Simulation summary

Formula, Space group, System, Theory, Remark, Result, experimental value
ilmenite-type ZnSiO3, R-3, +1.2% uniaxial strain along [0001], GGA-PBEsol, -, volume per atom 9.1 Å3/atom, unstrained ZnSiO3 (C2/c): volume = 11.05 Å³/atom (diffraction)
TaPb2, Fddd, same cell size and shape as TaSn2, GGA-PBEsol, -, D(E) averaged from about 0.4 eV below to about 0.4 eV above EF 0.496 states/eV per atom, -
SrTlO6Br, P312, -, LDA, -, calculated lowest direct band-gap energy E_dir 0.810 eV, -
LiCdBN2, I-4m2, on the lattice of LiMgBN2, TASK, -, orientationally averaged effective hole mass (harmonic average) 0.842 m₀, -
Ga4AlAs5, I-4, +1.5% biaxial strain in the (001) plane, SCAN, -, volume per atom 23.2 Å3/atom, -
SrFeCr2O8, P-3m1, uniaxially strained by +2% along [11-20], optB88-vdW+U, -, maximum spin magnetic moment on a single atom 3.673 Bohr magnetons, -
NbCu2, Immm, -, WC, -, lowest optical-branch frequency at the BZ center (negative for an imaginary mode) 135.0 cm-1, -
FeCo4In5, P4/mmm, -, r²SCAN, doubtful: it includes the strain energy of another functional's geometry, formation enthalpy 0.21 eV/atom, -
CuMn2NbO6, R3, -, r²SCAN, -, formation enthalpy -2.07 eV/atom, -
SrRuTeO6, P-31c, -, MACE-MPA-0+D3(BJ) (machine-learned potential), -, bulk modulus 83 GPa, -
PbN3Cl, P2_1/m, -, r²SCANh, -, strong optical absorption onset E_onset at 10 μm⁻¹ 3.919 eV; optical reflectance for 589 nm light 16.39 %; n(589 nm) 2.360; absorption index k at 589 nm 0.000; n(193 nm) 2.123; absorption index k at 193 nm 1.746, -
C6N4, P2_1/c, -, HSE06+D3(BJ), -, calculated band gap 2.99 eV, -